Simulation summary

Co3 Fe1 Ni3 Pd1 in P-4m2
functional: EAM (force field)
polycrystalline shear modulus in the Voigt-Reuss-Hill approximation: 58.75 GPa
Hill Young's modulus E_H: 157.1 GPa
C11: 201.6 GPa
C12: 137.8 GPa
C13: 143.3 GPa
C33: 193.4 GPa

C3 Mo1 Ta2 in P-3m1
functional: PET-OMat-S (machine-learned potential)
polycrystalline shear modulus in the Voigt-Reuss-Hill approximation: 169.2 GPa
Hill Young's modulus E_H: 430.4 GPa
C11: 524.3 GPa
C12: 186.4 GPa
C13: 232.5 GPa
C33: 480.9 GPa

K1 La1 O6 Sn2 in P4/mmm
functional: MACE-MPA-0 (machine-learned potential)
polycrystalline shear modulus in the Voigt-Reuss-Hill approximation: 82.00 GPa
Hill Young's modulus E_H: 207.5 GPa
Voigt-Reuss-Hill Poisson ratio ν_VRH: 0.266
longitudinal sound speed in the polycrystalline material: 6.464 km s⁻¹
polycrystalline transverse sound velocity: 3.652 km s⁻¹
Debye characteristic temperature from elastic data: 504.0 K

Mg2WGeO6 in R3
functional: PET-OMat-S (machine-learned potential)
polycrystalline shear modulus in the Voigt-Reuss-Hill approximation: 51.23 GPa
Hill Young's modulus E_H: 135.7 GPa
C11: 213.6 GPa
C12: 133.8 GPa
C13: 67.55 GPa
C33: 204.4 GPa

Mg1 Sr1 Te2 in P4/mmm
functional: MACE-MPA-0 (machine-learned potential)
polycrystalline shear modulus in the Voigt-Reuss-Hill approximation: 23.45 GPa
Hill Young's modulus E_H: 58.18 GPa
C11: 69.97 GPa
C12: 26.44 GPa
C13: 15.91 GPa
C33: 80.12 GPa

Au1 O2 Sc1 in R-3m, pressure: 10 GPa
functional: SevenNet-l3i5 (machine-learned potential)
polycrystalline shear modulus in the Voigt-Reuss-Hill approximation: 30.36 GPa
Hill Young's modulus E_H: 85.91 GPa
C11: 203.5 GPa
C12: 105.5 GPa
C13: 153.5 GPa
C33: 407.5 GPa

C1 Ge1 K4 S6 in P-62m
functional: PET-MAD-S 1.6 (machine-learned potential)
polycrystalline shear modulus in the Voigt-Reuss-Hill approximation: 7.62 GPa
Hill Young's modulus E_H: 20.50 GPa
Voigt-Reuss-Hill Poisson ratio ν_VRH: 0.345
longitudinal sound speed in the polycrystalline material: 3.887 km s⁻¹
polycrystalline transverse sound velocity: 1.890 km s⁻¹
Debye characteristic temperature from elastic data: 207.9 K

diamond cubic Si in Fd-3m
functional: PET-MAD-S 1.6 (machine-learned potential)
polycrystalline shear modulus in the Voigt-Reuss-Hill approximation: 56.01 GPa
Hill Young's modulus E_H: 138.2 GPa
C11: 141.3 GPa
C12: 59.35 GPa
C44: 69.03 GPa
Voigt-Reuss-Hill Poisson ratio ν_VRH: 0.234
measured: shear modulus 65.97 GPa (298 K, quasi-isotropic), Young's modulus 169 GPa (single crystal, bulk crystal), C11 166 GPa (diamond, ultrasonic wave propagation), C12 63.9 GPa (diamond, single crystal, pure), C44 79 GPa (diamond, single crystal, 298 K, p-type, 160 ohm cm, Debye-Sears effect), Poisson's ratio 0.28 (diamond cubic, 300 K, (100) orientation)

Co6HfSiGe5 in P6mm
functional: PET-OMat-S (machine-learned potential)
polycrystalline shear modulus in the Voigt-Reuss-Hill approximation: 97.52 GPa
Hill Young's modulus E_H: 247.1 GPa
C11: 299.3 GPa
C12: 98.21 GPa
C13: 96.23 GPa
C33: 431.1 GPa

In3PAs2 in P3m1
functional: GGA-PBEsol
remark: doubtful
polycrystalline shear modulus in the Voigt-Reuss-Hill approximation: 26.15 GPa
Hill Young's modulus E_H: 68.34 GPa
C11: 98.00 GPa
C12: 44.86 GPa
C13: 33.51 GPa
C33: 110.7 GPa

WMoAl10 in P312
functional: EAM (force field)
polycrystalline shear modulus in the Voigt-Reuss-Hill approximation: 20.85 GPa
Hill Young's modulus E_H: 56.84 GPa
C11: 107.4 GPa
C12: 60.89 GPa
C13: 45.21 GPa
C33: 106.8 GPa

Cd1 Mn1 Se1 Te1 in R-3m
functional: PET-OMat-S (machine-learned potential)
remark: doubtful: it relaxed to a cell whose proportions differ from the given one's by over 8%
polycrystalline shear modulus in the Voigt-Reuss-Hill approximation: 21.65 GPa
Hill Young's modulus E_H: 57.28 GPa
C11: 83.09 GPa
C12: 33.34 GPa
C13: 41.97 GPa
C33: 84.96 GPa